Task: estimate the PBEsol result for Y2ZnSe4 in P3m1 (at 1.5 GPa).
Answer: a-axis lattice constant 4.500 Å, c lattice constant 11.92 Å, calculated density 4.440 g/cc, mean distance to the closest neighbouring atom 2.546 Å and average Zn-site bond length (4 nearest neighbors) 2.579 Å

Q: What does r²SCAN give for CoNiSi4 (cobalt nickel silicide) in R-3m (+1% [1-100] uniaxial strain)?
A: The electronic density of states near the Fermi level (within about 0.4 eV) is 0.178 states/eV per atom.

Task: estimate the WC result for rock-salt CdS in Fm-3m.
Answer: mean atomic volume 19.6 Å^3/atom
As measured, CdS (F-43m) has a volume of 24.81 Å³/atom (diffraction).

Q: What does r²SCAN give for AuTlSe2 (gold thallium selenide) in I-4m2 (-0.5% (001) biaxial strain)?
A: The electronic density of states near the Fermi level (within about 0.2 eV) is 0.723 states/eV per atom, the average vF is 4.008 10⁵ m/s, the energy relative to the unstrained structure is 0.136 meV/atom and the average in-plane stress (tensile positive) is -0.167 GPa.

Q: What does PBE give for wurtzite Si0.5Ge0.5 in P6_3mc?
A: The elastic stiffness c33 is 179.0 GPa, the elastic stiffness c44 is 44.38 GPa, the Poisson's ratio from the Hill-averaged bulk and shear moduli is 0.200, the HV (empirical estimate) is 8.399 GPa, the longitudinal acoustic velocity (polycrystalline average) is 6.238 km s⁻¹ and the aggregate shear-wave velocity VS is 3.819 km s⁻¹.

Task: estimate the HSE06 result for In3Al2As5 in R3m.
Answer: calculated bandgap 1.02 eV

Q: What does PBE give for FeNiB2 (iron nickel boride) in Amm2 (-2.4% (001) biaxial strain)?
A: The electronic density of states near the Fermi level (within about 0.2 eV) is 0.398 states/eV per atom, the average vF is 3.402 10⁵ m/s, the spin polarisation in the vicinity of the Fermi level is 5.00 %, the max. atomic spin moment ms is 1.143 μ_B, the energy relative to the unstrained structure is 14.18 meV/atom and the average in-plane stress (tensile positive) is -12.00 GPa.

Task: estimate the PBEsol result for CaLiBi in P4/nmm (remark: doubtful).
Answer: average electron effective mass 0.95 m_e

Task: estimate the LAK result for NiAs-type chromium(II) selenide (remark: not the ground state).
Answer: net magnetic moment μ 2.00 μB per atom

Task: estimate the PBE+D3(BJ) result for MoReS2Se2 in Cm.
Answer: mean atomic volume 18.1 Å^3/atom

Q: What does PBE give for ordered Li0.5K0.5Br in P4/mmm (in the LiTlBr2 lattice)?
A: The calculated bandgap is 3.09 eV.

Task: estimate the HSE06@PBE result for In4AlP5 in Imm2 (at 2 GPa).
Answer: calculated direct gap Eg,dir 1.725 eV
Experiment gives Al0.2In0.8P (P63mc) a band gap of 1.8 eV (nanostructure, 300 K, broad cathodoluminescence peak assigned to the shell).

Task: estimate the PBE result for D019 Fe3Ge.
Answer: calculated density 8.222 g/cc, mean distance to the closest neighbouring atom 2.523 Å, a-axis lattice constant 5.147 Å, c lattice constant 4.228 Å and average Fe-site bond length (12 nearest neighbors) 2.575 Å
In the lab, it shows a = 5.175, c = 4.226 Å.

Q: What does LDA give for wurtzite GaAs in P63mc?
A: The enthalpy of formation is -0.32 eV per atom.
When GaAs (F-43m) is measured, the formation enthalpy is -0.369 eV/atom (298 K).

Q: What does LDA give for Hf2TiMoSi2 (hafnium titanium molybdenum silicide) in P2_1/m (remark: doubtful: it includes the strain energy of another functional's geometry)?
A: The enthalpy of formation is -0.74 eV per atom.

Q: What does r²SCAN give for GeWO5 in Pm?
A: The calculated density is 7.050 g/cc, the mean distance to the closest neighbouring atom is 1.844 Å, the a-axis lattice constant is 5.999 Å, the unit-cell edge length b is 3.631 Å, the c lattice constant is 7.284 Å and the angle β between the conventional lattice vectors a and c is 92.69 degrees.

Task: estimate the PBE result for Zr2CN in P-1.
Answer: electronic density of states near the Fermi level (within about 0.4 eV) 0.264 states/eV per atom

Q: What does PBEsol give for a sheet of WNbTe4 (-1% biaxial strain in its plane)?
A: The work function is 4.74 eV.

Q: What does PBE give for Tl2BrCl in P4/mmm?
A: The GH is 8.14 GPa, the E_Hill is 21.63 GPa, the elastic stiffness c11 is 31.13 GPa, the elastic stiffness c12 is 19.41 GPa and the elastic stiffness c13 is 12.45 GPa.

Task: estimate the HSEsol result for GeSnO3 in Amm2 (under 5 GPa).
Answer: calculated direct gap Eg,dir 4.274 eV

Q: What does PET-MAD-S 1.6 (machine-learned potential) give for CaGa4O7 (calcium gallium oxide) in C2/c (-3% [001] uniaxial strain)?
A: The mean atomic volume is 13.4 Å^3/atom.
Measurements on unstrained CaGa4O7 (C2/c) find a volume of 13.36 Å³/atom (diffraction).

Task: estimate the r2SCAN+rVV10 result for a sheet of Zr2S3Se (on the lattice of Sn2S3Se).
Answer: mh* (harmonic average over directions) 0.250 m_e

Task: estimate the HSE06@PBE result for Pt3HgO6 in Cmmm.
Answer: calculated direct gap Eg,dir 1.047 eV

Q: What does HSE06@PBE give for ordered Ge0.5Si0.5O2 in Cmmm (under 8 GPa)?
A: The calculated direct gap Eg,dir is 5.070 eV.

Q: What does r²SCAN give for K6Si2O7 in P21/c (+0.8% uniaxial strain along [010])?
A: The mean atomic volume is 17.0 Å^3/atom.
Experiment gives unstrained K6Si2O7 (P21/c) a volume of 17.05 Å³/atom (diffraction).

Task: estimate the PET-OMAD-S (machine-learned potential) result for Hf2CB in R-3m.
Answer: enthalpy of formation -0.70 eV per atom

Task: estimate the PBE result for MoP (molybdenum phosphide) in P-6m2 (-3% [11-20] uniaxial strain).
Answer: mean atomic volume 14.5 Å^3/atom
In experiments on unstrained MoP (P-6m2), the volume is 14.35 Å³/atom (diffraction).

Q: What does PBEsol give for intermetallic MgAl in R-3m?
A: The mean atomic volume is 19.1 Å^3/atom.

Task: estimate the r²SCAN result for NaBaLaTeO6 in F-43m (remark: doubtful).
Answer: mh* (harmonic average over directions) 1.461 m_e

Task: estimate the PBEsol result for InBSb2 in P3m1 (-1.6% (11-20) biaxial strain).
Answer: mean atomic volume 25.0 Å^3/atom

Q: What does PBE give for ordered Cd0.4Zn0.6O in R3m?
A: The enthalpy of formation is -1.22 eV per atom.

Q: What does BLYP give for a 2D slab of WVTe4 (tungsten vanadium telluride)?
A: The electronic density of states near the Fermi level (within about 0.2 eV) is 0.543 states/eV per atom, the spin polarisation in the vicinity of the Fermi level is -21.65 % and the max. atomic spin moment ms is 0.474 μ_B.